In2SnSe3 [P-3m1, no. 164] by r²SCAN -> total magnetic moment per atom 0.0 Bohr magnetons per atom
GaS [P-3m1, no. 164] by r²SCAN -> total magnetic moment per atom 0.0 Bohr magnetons per atom
BiNbO4 [Pnna], no spin by HSE06 -> mean atomic volume 14 Å³/atom [experiment: BiNbO4 (Pnna): volume 13.83 Å³/atom (diffraction)]
PdF2-type NiF2 [Pa-3], temperature: 300, mass of: F, mass: 58.7 by Boltzmann equation in r²SCAN, with F's mass set to 58.7 (remark: without scattering by spins) -> b-axis lattice thermal conductivity at room temperature (BTE, r2SCAN) with the atomic mass of one element changed 8.57 W/m-K, c-axis lattice thermal conductivity at room temperature from the Boltzmann transport equation in r2SCAN with the atomic mass of one element altered 8.57 W/m-K
B2S3 [Cmc21] by MPB, on r²SCAN with the gap of HSE06 (remark: the shortest wavelength that was tried) -> lower wavelength bound of a waveguide's anomalous-dispersion regime 1031 nm
CoMoTe4 [P63/mmc, no. 194], spin-orbit: if heavy by Eliashberg theory (on r²SCAN's linear response, with PBEsol's spin-orbit correction) -> ξ0 (clean limit, r2SCAN + any SOC correction) 69 nm, superconducting gap variation across the Fermi surface (r2SCAN, SOC-corrected where applicable) 0.00 %, r2SCAN λ⟨ω²⟩ with spin-orbit correction where applied 140 meV²
AlV2O6 [P42/mnm, no. 136] by r²SCAN -> mean atomic volume 9 Å³/atom
Tb2BeAl2B7 [Amm2, no. 38] by r²SCAN (remark: 4f moments left out) -> total magnetic moment per atom 0.0 Bohr magnetons per atom
Ti4CN3 [R-3m] by r²SCAN, from the Fermi surface -> mean free-carrier plasma frequency ωpl 6.15 eV
La2Ti2SiO9 [C2/m, no. 12] by r²SCAN -> formation enthalpy -3.5 eV atom⁻¹
Ga8Sn3Te17 [P4] by r²SCAN -> r2SCAN electronic dielectric constant 12.95
TmAgTe2 [P3m1], carriers: holes by PBEsol, with HSE06's band energies -> μh (best axis, full matrix elements) 82 cm² V⁻¹ s⁻¹, ab-plane hole mobility μh for tetragonal, trigonal or hexagonal symmetry 82 cm² V⁻¹ s⁻¹, mobility of holes in the c direction for tetragonal, trigonal or hexagonal symmetry 63 cm² V⁻¹ s⁻¹, μ(m*_DOS/m0)^(3/2) for holes 55 cm² V⁻¹ s⁻¹, momentum relaxation time τm for holes 20 fs, magnitude of the Seebeck coefficient at a hole concentration of 10¹⁸ cm⁻³ in that model 450 μV K⁻¹
BaSO4 [Pnma, no. 62], element: O, hole: whole by HSE06, with a whole hole -> position of the first maximum in the first derivative of the HSE06 O K-edge XAS spectrum 534.7 eV, energy of the first absorption maximum at the oxygen K edge calculated with HSE06 537.2 eV, first-peak cross-section of the O K-edge XANES (HSE06) 1.895 Mb, HSE06 O K-edge XANES main peak position 537.2 eV
monoclinic VTe2 by r²SCAN+D4 -> K0 31 GPa
Cu2CdSiS4 [Pmc21], (110) surface by r²SCAN -> surface energy 0.5 J/m²
YbBe2P2 [P-3m1, no. 164] by HSE06 -> calculated smallest valence-to-conduction band separation at the same k-point 1.23 eV
Mg2CdZnTe4 [Cm, no. 8], bands: hse06, direction: fastest, kelvin: 300, field: 100, length: 50 by ensemble Monte Carlo (on r²SCAN's valleys corrected by HSE06) -> maximum of the electron velocity–field curve 1.62 10⁷ cm/s, electric field to reach 90% of the maximum electron drift velocity 21 kV/cm, threshold field Eth for peak electron velocity 29 kV/cm, relative decrease in electron velocity between the peak-velocity field and twice that field 28 %, electron drift velocity at 100 kV/cm 0.84 10⁷ cm/s, average electron energy at 100 kV/cm 0.866 eV
CeTa3Se6 [P6322, no. 182] by HSE06 -> calculated Eg 0.9 eV
Pd3Se2 [R32] by r²SCAN -> mean atomic volume 19 Å³/atom
MgSn2S4 [Fd-3m] by r²SCAN+rVV10 -> crystal density 3.96 g/cm³, ΔE vs. competing phases 157 meV atom⁻¹, atomisation energy per atom 3.71 eV atom⁻¹, total density of states (TDOS) at EF 0.61 per eV per atom
MoO3 [Amm2, no. 38], gap: G0W0 by G₀W₀@r²SCAN -> calculated smallest direct gap from G₀W₀, neglecting the electron–hole interaction 4.04 eV
(BF3)(CF4)2(SeF4) [P1, no. 1] by r²SCAN+D4 -> calculated Eg 5.5 eV
LiCuO2 [I41/amd, no. 141] by r²SCAN+U, quasi-harmonic to first order -> r2SCAN+U mean linear CTE at room temperature 16.1 ppm/K, r²SCAN+U average coefficient of linear thermal expansion between 300 and 1000 K 18.8 ppm/K, mode-averaged Gruneisen parameter ⟨γ⟩ at room temperature calculated with r²SCAN+U 1.62, product of volumetric thermal expansion coefficient and isothermal bulk modulus at room temperature (r2SCAN+U) 6.15 MPa/K
Hf3VB8(10-13) slab [P6/mmm, no. 191] by r²SCAN -> surface energy 3.2 J/m²